compound	space group	system	lab value	method	remark	maximum spin magnetic moment on a single atom [μB]
CrF6Rb3	Fm-3m	-	-	vdW-DF	-	2.724
Ba2CrNbO6	Fm-3m	-	-	r²SCAN	not the ground state	2.536
C2GaMn4Zn	P-6m2	-	-	rev-vdW-DF2	doubtful: the result may owe much to the strain of another method's geometry	2.161
LiO8W2Y	P2/c	neutral antisite tungsten on the yttrium sublattice, 48-atom host supercell	-	GGA-PBEsol	doubtful: differences from other cells or methods may come from unequal k-meshes, smearings or other settings	1.083
CuNiO7V2	Cc	-	-	AM05	doubtful: the run may have ended in a false, metastable or unconverged electronic or spin state	1.449
CuO6RhSr2	-	slab model of the (100) surface, thickness ≈ 10 Å, N substituted for the outermost O	-	HISS	-	1.383
(010)-oriented Nb2O8TaV surface	Imm2	thickness t = 6.8 Å	-	HSE	not the ground state	2.247
(11-20)-oriented NiO6RuSr surface	P312	thickness t = 10.0 Å	-	GGA-PBEsol	-	0.823
(11-20)-oriented F6Ni2Sr surface	P-31m	thickness t = 10.4 Å	-	GGA-PBEsol	-	1.673
CaF4V	I41md	-	-	MVS	-	2.756
Br3CsMn	P63/mmc	-	ordered moment = 3.3 μB (for Mn, neutron diffraction)	Hartree-Fock	not the ground state	4.801
CrO2Sn	P63/mmc	-	-	HSE12s	-	2.691